We ran HSE03 on AlGaIn2O6 in R3 (+4.5% (10-10) biaxial strain) and found that its computed energy gap is 2.97 eV.
When Sn4AgAu3 in R3 (-0.5% (0001) biaxial strain) is calculated with PBE, the out-of-plane strain normal to (0001) is 0.830 %.
We ran PBEsol on a sheet of Ge2PbC3 (under an in-plane biaxial strain of +4.8%) (remark: doubtful) and found that its E_vac − E_F is 4.39 eV.
When TaNbO5 in P21/m is calculated with r²SCAN, the mean atomic volume is 13.9 Å^3/atom.
We ran PBE on GeSi3 in Pmn2_1 and found that its unit-cell parameter a is 3.895 Å, its b is 6.434 Å, its cell length c is 6.744 Å, its volumetric mass density is 3.083 g cm⁻³ and its average nearest-neighbor distance is 2.374 Å.
We ran r²SCAN on In2BSb3 in P-3m1 and found that its unit-cell parameter a is 3.465 Å, its cell length c is 14.00 Å, its volumetric mass density is 6.910 g cm⁻³, its average nearest-neighbor distance is 2.897 Å, its shortest center-to-vertex distance in the In coordination polyhedron is 3.351 Å and its distance from indium to the furthest atom in its first coordination sphere is 3.532 Å.
When CsCl-type LiAu in Pm-3m (+3% biaxial strain in the (111) plane, other dimensions held) is calculated with MACE-MPA-0 (machine-learned potential), the strain energy E_s is 10.58 meV atom⁻¹ and the average in-plane normal stress (+ tensile, − compressive) is 3.363 GPa.
We ran PBEsol on Fe5Pt in P-3m1 and found that its density of states N(E) averaged over approximately E_F ± 0.2 eV is 0.975 states/eV per atom, its spin polarisation near the Fermi level is -61.77 % and its largest on-site spin moment is 2.815 Bohr magnetons.
We ran PBEsol on In2PAs in P-4m2 (+3.6% shear, axes [110] and [001]) and found that its lowest zone-center optical phonon frequency (negative if imaginary) is 55.75 cm^-1.
When Sr2NCl in R-3m is calculated with r²SCAN, the mean atomic volume is 23.1 Å^3/atom. When it is measured, the volume is 22.81 Å³/atom (diffraction).
When Co2GeSi in Pmn2_1 is calculated with PET-OMat-S (machine-learned potential), the ΔE_f is -0.35 eV/atom.
We ran r²SCAN on PbAg2 in P6/mmm (remark: doubtful) and found that its density of states N(E) averaged over approximately E_F ± 0.2 eV is 0.290 states/eV per atom and its mean Fermi velocity ⟨v_F⟩ is 9.255 10⁵ m/s.
We ran PBE on AlIn2YO6 in R3 (+0.8% uniaxial strain parallel to [0001]) and found that its conduction-band effective mass is 0.29 m₀.
When SnSiO4 in Cmmm (+1.5% (010) biaxial strain) is calculated with PBEsol, the hole effective mass (harmonic mean over directions) is 1.349 m₀.
We ran PBE+D3(BJ) on AlBNSb in Pmm2 and found that its unit-cell parameter a is 2.839 Å, its b is 5.444 Å, its cell length c is 8.077 Å, its volumetric mass density is 4.617 g cm⁻³, its average nearest-neighbor distance is 1.768 Å and its shortest center-to-vertex distance in the B coordination polyhedron is 1.337 Å.
When Ge3SnI8 in P3m1 is calculated with LDA (VWN), the computed energy gap is 1.52 eV.
When hexagonal close-packed Re (under 2.5 GPa pressure) is calculated with LDA, the computed energy gap is 0.00 eV. Measurements on Re (P63/mmc) at ambient pressure find a band gap of 0 eV (a metal, no gap).
When BiMg2Cl in R3m is calculated with PBE, the lowest zone-center optical phonon frequency (negative if imaginary) is -44.12 cm^-1.
When Pb2CGe in P-4m2 (+1.5% shear strain between [001] and [100]) is calculated with PBE, the density of states N(E) averaged over approximately E_F ± 0.2 eV is 0.336 states/eV per atom, the strain energy E_s is 0.444 meV atom⁻¹ and the shear stress σ_s is 0.369 GPa.
When Hf2TiNb2N5 in I4mm is calculated with PET-OMAD-S (machine-learned potential), the elastic stiffness c44 is 104.0 GPa, the ν (Hill average) is 0.270, the polycrystalline P-wave velocity is 6.787 km s⁻¹, the polycrystalline shear wave velocity is 3.807 km s⁻¹ and the Debye temperature (elastic) is 572.6 K.
We ran r²SCAN on Pb3BiCs2 in R-3m and found that its mean atomic volume is 38.9 Å^3/atom.
When Ga5PAs2Sb2 in R3m is calculated with r²SCAN, the ΔE_f is -0.32 eV/atom.
When Ta3NbO8 in P4/mmm is calculated with PBE, the lowest zone-center optical phonon frequency (negative if imaginary) is -168.2 cm^-1.
We ran revPBE on rhombohedral GaLaO3 (initial structure: R-3c) (remark: doubtful: it includes the strain energy of another functional's geometry) and found that its ΔE_f is -2.49 eV/atom.